First-principles data

crystal	symmetry	case	theory	atomic volume [Å3/atom]	expt.
Sr3InO	Pm-3m	-1% biaxial strain in the (001) plane	HSE03	28.2	-
ZrTe	P-6m2	-	HSE	23.7	volume = 23.63 Å³/atom (diffraction)
orthorhombic BaAg₂GeSi	Fmm2	-	r²SCAN	22.4	-
tetragonal ZrZnAl₂	P4/mmm	-	PET-MAD-S 1.6 (machine-learned potential)	16.7	-